Simulation summary

Compound & Space group & Case & experiment & Theory & Calculated smallest direct gap [eV] \\
\hline
tungsten molybdenum oxide (W2MoO9) & Cmmm, no. 65 & (001) in-plane biaxial strain of +2%, no out-of-plane cell relaxation & - & PBE & 0.868 \\
BST50 & P4/mmm, no. 123 & under an applied pressure of 6 GPa & BaSrTi2O6 (alloy, Pm-3m): smallest direct gap = 3.96 eV (film, optical transmittance) & TPSS & 2.118 \\